DFT results

Within PET-MAD-S 1.6 (machine-learned potential), AgInCuSn (Pm, no. 6) is found to have a volume of 20.2 Å³ per atom.
Ga2Al4As3Sb3 (Cm, no. 8) was studied in PBEsol, where its calculated band gap equals 0.33 eV.
MgZn2S2Se (P3m1, no. 156) was studied in revTPSS, where its calculated band gap equals 2.01 eV.
rutile GeO2 (P42/mnm) was studied in WC, where its hole mass (harmonic mean over directions) equals 1.298 m_e.
rock-salt lanthanum monotelluride (Fm-3m, no. 225) was studied in PBEsol, where its density equals 6.788 g/cm³, its mean distance to the nearest neighbour equals 3.194 Å, its lattice constant a equals 6.389 Å and its mean distance from the Te site to its 6 nearest neighbours equals 3.194 Å. In the lab, LaTe (Fm-3m) shows a density of 6.68 g/cm³ (cubic, theoretical density) and a = 6.41 Å (rock-salt).
ordered Hg0.5Cd0.5S0.5Se0.5 (P3m1, no. 156) was studied in MACE-MPA-0 (machine-learned potential) (remark: without LO-TO splitting), where its highest zone-center phonon frequency equals 236 cm⁻¹.
M'-yttrium tantalate (P2/c, no. 13) (+1.2% isotropic strain within the (001) plane) was studied in PBEsol, where its volume equals 12.3 Å³ per atom. As measured, unstrained YTaO4 (P2/c) has a volume of 12.25 Å³/atom (diffraction).
ordered TiPtS0.5Se3.5 (P3m1, no. 156) was studied in MACE-MPA-0 (machine-learned potential) (remark: doubtful: it includes the strain energy of another functional's geometry), where its formation energy equals -0.73 eV per atom.
A sheet of SnBiInTe4 (biaxial in-plane strain ε = -0.75%) was studied in PBE, where its mean distance to the nearest neighbour equals 3.056 Å, its height between the outermost atoms equals 11.06 Å, its shortest distance from In to its first shell of neighbours equals 2.909 Å and its longest distance from In to its first shell of neighbours equals 3.214 Å.
Within PET-OMat-S (machine-learned potential), Ga2CGe (P63/mmc, no. 194) is found to have a lowest optical phonon at the zone centre (negative if imaginary) of 10.08 cm⁻¹.
rock-salt zirconium nitride (Fm-3m, no. 225) was studied in AM05, where its volume equals 11.8 Å³ per atom. Experimentally, it has a volume of 11.99 Å³/atom (diffraction).
Within PBE0@PBE, SnPtS4 (C2/m, no. 12) (+2% isotropic strain within the (100) plane) is found to have a calculated band gap of 1.53 eV.
Within PBE, In2GaAl3P2N4 (P1) (+2.4% biaxial strain in the (001) plane) is found to have a mean electron effective mass of 0.14 electron masses.
Within PBE+U, Ni3Sb2O7 (Cmc21) is found to have a lattice constant a of 18.79 Å, a lattice constant b of 5.386 Å and a lattice constant c of 5.586 Å.
Within PBEsol, La2FeTiS6 (Fm-3m) (at 1.5 GPa) is found to have a volume of 18.5 Å³ per atom.
orthorhombic tridymite (silica) (C2221, no. 20) was studied in PBE, where its mean electron effective mass equals 0.54 electron masses. In the lab, SiO2 (amorphous) shows an electron mass of 0.5 m_e (film, tunnelling effective mass, thermally grown thin oxide, Fowler-Nordheim tunnelling).
Within GW (G₀W₀@PBE), ordered Sn0.2Si0.8C (P3m1, no. 156) (-0.8% isotropic strain within the (0001) plane) is found to have a calculated smallest direct gap of 3.005 eV.
Within PBE, ordered Ta0.5Nb0.5N (Pmm2, no. 25) is found to have a density of states within about 0.2 eV of the Fermi level of 0.060 states/eV per atom.
Within PBEsol, cobalt monogermanide (P63/mmc, no. 194) is found to have a volume of 13.2 Å³ per atom.
A sheet of Mo2SSe3 was studied in PBE (remark: without LO-TO splitting), where its highest zone-center phonon frequency equals 401 cm⁻¹.
Within PBEsol, TiHfCN (P3m1, no. 156) is found to have a density of 9.387 g/cm³, a mean distance to the nearest neighbour of 2.217 Å, a lattice constant a of 3.044 Å, a lattice constant c of 5.563 Å and a mean distance from the Hf site to its 6 nearest neighbours of 2.281 Å.
Within r²SCAN, Ir2P (Fm-3m) is found to have a volume of 14.3 Å³ per atom. In experiments on it, the volume is 14.19 Å³/atom (diffraction).
willemite-II silicon nitride (+0.5% isotropic strain within the (111) plane) was studied in PBE, where its energy relative to the unstrained cell equals 0.842 meV/atom and its mean in-plane stress, positive in tension equals 2.937 GPa.
Within PBEsol, epsilon-LiV2O5 is found to have a net magnetic moment of 0.12 μB per atom.
Within PW91, Fe7W (Im-3m, no. 229) (under +1.5% shear between [110] and [001]) is found to have a density of states within about 0.2 eV of the Fermi level of 0.600 states/eV per atom, a spin polarisation near the Fermi level of -0.14 %, a largest spin moment on one atom of 2.433 μB, an energy relative to the unstrained cell of 1.039 meV/atom and a shear stress of 1.924 GPa.
Within HSE06@PBE, AlB7N8 (Pmm2, no. 25) (under 3 GPa) is found to have a calculated band gap of 3.28 eV.
ordered K0.5Na0.5H (P4/mmm, no. 123) (under +1.5% shear between [110] and [001]) was studied in LDA (remark: without LO-TO splitting), where its highest zone-center phonon frequency equals 856 cm⁻¹.
Ag3Cl2Br (P-6m2, no. 187) was studied in PBE, where its density equals 5.629 g/cm³, its mean distance to the nearest neighbour equals 2.831 Å, its lattice constant a equals 4.013 Å, its lattice constant c equals 10.04 Å and its mean distance from the Ag site to its 6 nearest neighbours equals 2.858 Å.
ordered In1.5Al0.5O3 (R3, no. 146) (-2% isotropic strain within the (10-10) plane) was studied in LDA, where its lattice constant c equals 13.65 Å, its density equals 7.047 g/cm³, its mean distance to the nearest neighbour equals 1.960 Å, its shortest distance from O to its first shell of neighbours equals 1.870 Å, its longest distance from O to its first shell of neighbours equals 2.276 Å and its strain normal to the (10-10) plane equals 1.787 %.
Within r²SCAN, Si2As2O (Cmc21, no. 36) is found to have a calculated smallest direct gap of 1.538 eV.
Within optB88-vdW, awaruite (FeNi3) (uniaxial strain ε = +1% along [001]) is found to have a density of states at the Fermi level of 0.792 states/eV per atom, a spin polarisation near the Fermi level of -62.46 %, a largest spin moment on one atom of 2.842 μB, an energy relative to the unstrained cell of 0.604 meV/atom and a uniaxial stress, positive in tension of 1.717 GPa. In experiments on unstrained FeNi3 (Cu3Au type (L1_2), Pm-3m), the ordered moment is 2.97 μB (for Fe, 298 K, neutron diffraction and magnetization).
Within PBEsol, Ru2FeNi (C2/m, no. 12) (-1.2% isotropic strain within the (001) plane) is found to have a lattice constant a of 8.324 Å, a lattice constant b of 2.560 Å, a lattice constant c of 4.560 Å, a density of 10.98 g/cm³, a mean distance to the nearest neighbour of 2.521 Å and a shortest distance from Fe to its first shell of neighbours of 2.532 Å.